First-principles data

tetragonal CuGaI₄ (I4̄), biaxially strained by +2.25% in the (001) plane | HSEsol | calculated band gap: 2.84 eV
hexagonal MgZn₂O₃ (P6₃mc) | PBEsol | calculated direct band gap: 1.293 eV [expt.: MgZn2O3 (alloy, P63mc): band gap 3.99 eV (film, optical transmission)]
tetragonal In₄Te (P4̄2₁c) | r²SCAN | average DOS within approximately ±0.2 eV of the Fermi level: 0.483 states/eV per atom
cubic metallic silver (Im3̄m) | PBEsol | average DOS within approximately ±0.2 eV of the Fermi level: 0.278 states/eV per atom | Fermi velocity averaged over the Fermi surface: 13.74 10⁵ m/s | stiffness matrix element C11: 109.7 GPa | stiffness matrix element C12: 120.3 GPa | stiffness matrix element C44: 70.63 GPa
trigonal Pt₂Si₃ (P3̄m1) | LAK (remark: doubtful: it includes the strain energy of another functional's geometry) | E_form: -0.22 eV/atom
hcp Sn (P63/mmc) | GFN1-xTB (tight binding) | Voigt–Reuss–Hill shear modulus: 57.04 GPa | VRH Young's modulus: 155.3 GPa | ΔE relative to I4/mmm: -61.85 meV atom⁻¹ | νH: 0.361 | longitudinal acoustic velocity (polycrystalline average): 5.161 km/s | transverse acoustic velocity vT in polycrystalline form: 2.408 km/s [expt.: Sn (I41/amd): transverse speed of sound 1.67 km/s (298 K); Sn (phase not stated): longitudinal speed of sound 3.32 km/s (plate (bulk) velocity); Sn (tetragonal, I41/amd): Poisson's ratio 0.33 (298 K); Sn (β, I41/amd): Young's modulus 50 GPa; Sn (β-Sn (white), I41/amd): shear modulus 19.9 GPa]
monoclinic LiScAs₂O₇ (C2), -2.4% axial strain in the [100] direction | PBE | electron effective mass m*: 0.59 m_e
zinc-blende AlAs (F-43m), -2% biaxial strain in the (001) plane | PBE | atomic volume: 23.0 Å³ per atom [expt.: unstrained AlAs (F-43m): volume 22.67 Å³/atom (diffraction)]
Mn2AlB2 MAB phase (Cmmm) | PBE | magnetic moment: 0.15 μB/atom
rhombohedral LiNiOS (R3m), under 8 GPa | PBEsol | average DOS within approximately ±0.2 eV of the Fermi level: 0.522 states/eV per atom | Fermi velocity averaged over the Fermi surface: 2.941 10⁵ m/s
zirconium disulphide, isolated sheet | HSEsol | calculated direct band gap: 2.557 eV
tetragonal Cu₂InGaS₄ (I4̄) | PBE (remark: doubtful: the gap is so narrow that the bands may be inverted) | hole effective mass (harmonic mean over directions): 0.208 m_e